Calculations on TiSi3C4 (P-4m2) (uniaxially strained by -1.2% along [001]) with PBEsol yield a V/N of 10.9 A^3/atom.
With MACE-MPA-0 (machine-learned potential), we obtain for LiCo4PBi2 (P4/mmm) a V/N of 19.5 A^3/atom.
With rSCAN, we obtain for wurtzite gallium(III) arsenide (P6_3mc) a V/N of 22.9 A^3/atom. As measured, GaAs (F-43m) has a volume of 22.59 Å³/atom (diffraction).
With r²SCAN, we obtain for rutile niobium dioxide (P = 6 GPa) a V/N of 11.5 A^3/atom. Measurements on NbO2 (I41/a) at ambient pressure find a volume of 11.69 Å³/atom (diffraction).
Calculations on Pb3Si (P-4m2) with LDA yield a V/N of 34.7 A^3/atom.
With PBEsol, we obtain for GaInPSb (P3m1) a V/N of 26.9 A^3/atom.
Calculations on Co7Mo3W3 (R3m) with PET-OMat-S (machine-learned potential) yield a V/N of 12.7 A^3/atom.
With PBEsol, we obtain for CuAu-ordered GaInSb2 (P-4m2) a V/N of 31.5 A^3/atom.
Calculations on Zn7HgS6Te2 (P3m1) with Stillinger-Weber (force field) yield a V/N of 22.8 A^3/atom.
With PET-MAD-S 1.6 (machine-learned potential), we obtain for Sc4CdZnSe8 (C2) a V/N of 28.9 A^3/atom.
Calculations on Nowotny–Juza MgLiAs (uniaxially strained by +0.75% along [001]) with PBE yield a V/N of 20.0 A^3/atom.
Calculations on TiHfSr2O6 (P4/mmm) (uniaxially strained by +1% along [100]) with PBEsol yield a V/N of 12.8 A^3/atom.
Calculations on Ga3InS4 (P3m1) with PET-OMat-S+D3(BJ) (machine-learned potential) yield a V/N of 22.5 A^3/atom.
With WC, we obtain for BiAs6 (C2/m) a V/N of 22.1 A^3/atom.
With PET-OMat-S (machine-learned potential), we obtain for bismuth antimonide (F-43m) a V/N of 45.6 A^3/atom.
With PBE, we obtain for LaSi2TaO8 (I-4m2) (P = 5 GPa) a V/N of 11.8 A^3/atom.
Calculations on Ni2Pd5Co3 (P3m1) (P = 2.5 GPa) with EAM (force field) yield a V/N of 13.0 A^3/atom.
With SevenNet-l3i5 (machine-learned potential), we obtain for MnFeNi2 (Pmmm) (-1.2% biaxial strain in the (001) plane) a V/N of 11.1 A^3/atom.
With LDA, we obtain for AlBNAs (P-6m2) (-0.5% biaxial strain in the (0001) plane) a V/N of 15.0 A^3/atom.
With PBEsol, we obtain for AlTi3N (Pm-3m) (uniaxially strained by +2% along [110]) a V/N of 13.7 A^3/atom.
With PET-OMat-S (machine-learned potential), we obtain for ZrCrO3 (Pnma) (remark: not the ground state) a V/N of 12.4 A^3/atom.
Calculations on BiSb3Te6 (R3m) ((0001) biaxial strain, ε = -1.5%) with CHGNet 0.3.0+D3(BJ) (machine-learned potential) yield a V/N of 31.9 A^3/atom.
With CHGNet 0.3.0 (machine-learned potential), we obtain for gallium-I (remark: doubtful: it relaxed to a cell whose proportions differ from the given one's by over 8%) a V/N of 20.6 A^3/atom. As measured, it has a volume of 19.47 Å³/atom (diffraction).
With PBE+D3, we obtain for AlIn3SbAs3 (R3m) a V/N of 29.2 A^3/atom.